Calculated properties

* Cu7AuIn4 (P2/m, No. 10): MACE-MPA-0 (machine-learned potential) (remark: without LO-TO splitting) top optical phonon 189 cm-1
* MoFe2Al (Fm-3m, No. 225): PET-OMat-S (machine-learned potential) (remark: not the ground state; without LO-TO splitting) top optical phonon 338 cm-1
* ordered Mg0.5Zn0.5Se (P6_3mc, No. 186): PBE (remark: without LO-TO splitting) top optical phonon 315 cm-1
* Cd2SSe (P3m1), +2.25% biaxial strain in the (0001) plane, other dimensions held: PBEsol (remark: without LO-TO splitting) top optical phonon 247 cm-1
* ordered Mo0.5W0.5Te2, two-dimensional structure, +1.5% biaxial strain in its plane: PET-MAD-S 1.6 (machine-learned potential) (remark: without LO-TO splitting) top optical phonon 274 cm-1
* Na2MoO4 (disodium molybdate) (Fd-3m, No. 227): r2SCAN (remark: without LO-TO splitting) top optical phonon 910 cm-1; vs expt.: highest zone-centre phonon 888 cm⁻¹ (cubic spinel, powder, 300 K, Raman spectroscopy)
* InGaAlN3 (Imm2): PET-OMat-S (machine-learned potential) (remark: without LO-TO splitting) top optical phonon 668 cm-1
* ZnAl2S4 (Fd-3m): SevenNet-0+D3(BJ) (machine-learned potential) (remark: without LO-TO splitting) top optical phonon 440 cm-1
* ordered GeS0.5Se0.5 (Pmn2_1, No. 31): LDA (remark: without LO-TO splitting) top optical phonon 284 cm-1
* RhNiAl2 (P4/mmm, No. 123): PBE (remark: without LO-TO splitting) top optical phonon 384 cm-1
* Ca2ScPO6 (I4/m, No. 87): CHGNet 0.3.0+D3(BJ) (machine-learned potential) (remark: without LO-TO splitting) top optical phonon 810 cm-1
* α-quartz silicon(IV) oxide (P3_221, No. 154), +1% biaxial strain in the (0001) plane: PBEsol (remark: without LO-TO splitting) top optical phonon 1143 cm-1; vs expt.: unstrained SiO2 (P3221): highest zone-centre phonon 1157 cm⁻¹ (1.5 K, infrared reflectivity fit)
* NbS2F (Amm2, No. 38): SevenNet-0 (machine-learned potential) (remark: without LO-TO splitting) top optical phonon 571 cm-1
* zincblende Si0.5Ge0.5, +0.75% biaxial strain in the (001) plane: PBEsol (remark: without LO-TO splitting) top optical phonon 404 cm-1; vs expt.: Si0.5Ge0.5 (diamond-type random alloy, Fd-3m): highest zone-centre phonon 490 cm⁻¹ (film, 300 K, Raman scattering)
* MnTi2SnO6 (R3, No. 146): SevenNet-0 (machine-learned potential) (remark: without LO-TO splitting) top optical phonon 640 cm-1
* In2PAs (P3m1): GFN1-xTB (tight binding) (remark: without LO-TO splitting) top optical phonon 328 cm-1
* Cs4TiSnCl12 (P4/mmm, No. 123): PET-MAD-S 1.6 (machine-learned potential) (remark: without LO-TO splitting) top optical phonon 333 cm-1
* Ti2Pt3S2Se8 (P-3m1, No. 164): GFN1-xTB (tight binding) (remark: without LO-TO splitting) top optical phonon 257 cm-1
* corderoite (Hg3S2Cl2) (I2_13, No. 199): PBE (remark: without LO-TO splitting) top optical phonon 299 cm-1
* Cd2PI (R3m, No. 160), +0.75% biaxial strain in the (0001) plane: PET-OMat-S+D3(BJ) (machine-learned potential) (remark: without LO-TO splitting) top optical phonon 300 cm-1
* ordered ScIn0.5Al0.5O3 (R3, No. 146), at 6 GPa: r2SCAN (remark: without LO-TO splitting) top optical phonon 688 cm-1
* MgBe2N2 (P-3m1): PBEsol (remark: without LO-TO splitting) top optical phonon 795 cm-1
* ZrRuN2 (R-3m, No. 166), -1.5% uniaxial strain along [11-20]: SevenNet-0+D3(BJ) (machine-learned potential) (remark: without LO-TO splitting) top optical phonon 390 cm-1
* ordered Sc0.75In0.25N (Cmmm, No. 65), +2.4% biaxial strain in the (001) plane: PBEsol (remark: without LO-TO splitting) top optical phonon 591 cm-1